Computed values

LaH2F [P6/mmm, No. 191], -0.8% strain applied along the [11-20] axis by WC => average volume per atom 17.1 A^3/atom
monoclinic GaAlO3, +1.5% strain applied along the [010] axis by PBE0@PBE => calculated minimum direct energy gap 5.658 eV; vs experiment: GaAlO3 (alloy, R-3c): band gap = 6.45 eV (film, XPS energy-loss onset)
W2MoVS8 [Pmm2, No. 25], under biaxial strain of +1.5% in the (010) plane, other dimensions fixed by r²SCAN => DOS near EF (about ±0.4 eV) 0.221 states/eV per atom
Hf2Ti3N5 [C2/m, No. 12], under biaxial strain of +2% in the (001) plane, other dimensions fixed by GGA-PBEsol => calculated E_gap 0.00 eV
Ru3Ge [Pm-3m] by PW91 => DOS near EF (about ±0.2 eV) 1.685 states/eV per atom, average band velocity magnitude at EF 2.535 10⁵ m/s, spin polarization around the Fermi energy -6.41 %
LiCdF3 [Pm-3m, No. 221] by PET-MAD-S 1.6 (machine-learned potential) => average volume per atom 16.3 A^3/atom
Al2O2Te [I4/mmm] by r²SCAN => mass density 5.142 g/cm³, avg. NN distance rNN 2.176 Å, lattice parameter a 3.481 Å, lattice parameter c 11.38 Å, mean distance d_avg of the 4 nearest atoms from the Al site 1.922 Å
wurtzite zinc selenide by GGA-PBE => elastic tensor component C33 113.3 GPa, elastic tensor component C44 22.21 GPa, isotropic Poisson ratio (VRH) 0.297, longitudinal sound velocity vl (polycrystalline) 4.269 km s⁻¹, shear sound speed (polycrystalline) 2.293 km s⁻¹, Debye temperature (elastic) 265.6 K; vs experiment: ZnSe (F-43m): Poisson's ratio = 0.28 (polycrystal, CVD), longitudinal speed of sound = 4.58 km/s, transverse speed of sound = 2.46 km/s, Debye temperature = 270 K (calorimetric, T to 0 limit, from fit to heat capacity data)
GeBiGaTe4 [P2] by GGA-PBE => mass density 6.010 g/cm³, avg. NN distance rNN 2.778 Å, lattice parameter a 7.063 Å, lattice parameter b 9.746 Å, lattice parameter c 7.175 Å, conventional unit cell angle β 105.4 deg
Sr2TiNbO6 [P4/mmm, No. 123] by GGA-PBE (remark: doubtful: it includes the strain energy of another functional's geometry) => formation energy -3.10 eV/atom
GeSiO4 [C2, No. 5], (001) biaxial strain, ε = +3% by SevenNet-l3i5 (machine-learned potential) => E(ε) − E(0) 6.058 meV per atom, average in-plane stress (tensile positive) 1.962 GPa
Sr2ZrTiO6 [Amm2, No. 38] by WC => average volume per atom 13.0 A^3/atom
Nb5Mn5Si6 [P31m, No. 157], 4 GPa by PET-OMat-S (machine-learned potential) => average volume per atom 14.1 A^3/atom
Na5LiSe6 [P-62m] by DFT-LDA => DOS near EF (about ±0.4 eV) 0.314 states/eV per atom
Mg3SeTe2 [P3m1, No. 156] by GGA-PBE => static relative permittivity 8.0
SrO [P4/nmm] by rev-vdW-DF2 => average volume per atom 16.7 A^3/atom; vs experiment: SrO (Fm-3m): volume = 17.01 Å³/atom (diffraction)
WMo2ReSe8 [Pmm2, No. 25] by optB88-vdW => DOS near EF (about ±0.4 eV) 0.237 states/eV per atom
TaVSe5 [I4mm, No. 107] by PW91 => net spin moment 0.13 μ_B/atom
MnFeC2O6 [R-3, No. 148], (0001) biaxial strain, ε = -1.5% by GGA-PBE => net spin moment 0.10 μ_B/atom
Y4As2S3 [P-6m2] by r²SCAN => K0 69 GPa
CuAl [Pm-3m, No. 221] by PET-MAD-S 1.6 (machine-learned potential) => average volume per atom 12.9 A^3/atom; vs experiment: CuAl (C2/m): volume = 14.03 Å³/atom (diffraction)
YPtBi [F-43m], +0.8% uniaxial strain along [001] by HSE03 => calculated E_gap 0.00 eV
Mg3CdO4 [Pm-3m, No. 221], (111) biaxial strain, ε = -1% by GGA-PBE (remark: doubtful) => direction-averaged hole mass mh (harmonic mean) 0.730 mₑ
ScBa2TaO6 [P4/mmm, No. 123] by GGA-PBEsol (remark: doubtful) => direction-averaged hole mass mh (harmonic mean) 0.771 mₑ